First-principles data

Formula & Symmetry & Case & Theory & Remark & Top optical phonon [cm-1] & lab value \\
\hline
CdBeSi$_2$As$_4$ & I$\bar{4}$ & - & DFT (r2SCAN) & without LO-TO splitting & 472 & - \\
HgMg$_3$S$_4$ & Cmmm & - & PET-OMat-S (machine-learned potential) & without LO-TO splitting & 302 & - \\
Ga2Al3P2As3 & R3m & - & DFT (PBEsol) & without LO-TO splitting & 434 & - \\
chalcopyrite AlGaAs$_2$ & - & - & DFT (r2SCAN) & without LO-TO splitting & 367 & - \\
Al$_4$Ga$_3$P$_3$As$_4$ & R3m & - & DFT (PBEsol) & without LO-TO splitting & 441 & - \\
N & C222$_1$ & under 2 GPa pressure & vdW-DF3-opt1 & without LO-TO splitting & 2373 & N2 (Pa-3) at ambient pressure: highest zone-centre phonon 2328 cm⁻¹ (Raman) \\
AuMg$_3$N & Pm$\bar{3}$m & - & DFT (PBEsol) & without LO-TO splitting & 527 & - \\
CuGePS & R3m & - & DFT (r2SCAN) & without LO-TO splitting & 408 & - \\